Calculated properties

Crystal & Symmetry & System & Functional & Result & measured \\
\hline
Co3InSnS2 & R-3m & - & r2SCAN meta-GGA & magnetization M 0.00 μ_B/atom & - \\
WOs3 & P63/mmc & - & r2SCAN+rVV10 & computed band gap 0.00 eV & - \\
K2WO4 & C2/m & atoms: as cut, against: water & G0W0 from r2SCAN & bandgap calculated with G0W0 7.37 eV & - \\
LiAg7Ga8O16 & P1 & - & r2SCANh & computed energy gap including spin-orbit interaction 1.64 eV; mass density 6.17 g/cm3; energy relative to competing phases 75 meV per atom & - \\
Ca3Cu4Sn4 & Immm & (114) slab & r2SCAN meta-GGA & work function Φ 3.84 eV & - \\
Ba3Ta2O8 & I41/a & - & HSE06 hybrid DFT & V/N 15.9 Å^3/atom & - \\
Y3Cu9Al2 & Immm & (031) surface & r2SCAN meta-GGA & E_surf 1.49 J m⁻² & - \\
Zn2Te3O8 & C2/c & - & HSE06 hybrid DFT & computed band gap 4.68 eV & band gap = 3.75 eV (single crystal, optical absorption) \\
NaCuTiS3 & Pnma & - & r2SCANh & magnetization M 0.00 μ_B/atom & - \\
CoIr & P-6m2 & - & r2SCAN, from the Fermi surface & mean free-carrier plasma frequency ωpl 6.29 eV & - \\
Cu7Ag2 & I4/mmm & - & r2SCAN meta-GGA & mass density 9.54 g/cm3; energy relative to competing phases 55 meV per atom; cohesive energy Ec 3.61 eV atom⁻¹; N(EF) 0.28 per eV per atom & - \\
Sr16Nb7AsO24N8 & Amm2 & - & r2SCAN meta-GGA & ΔHf -2.61 eV atom⁻¹ & - \\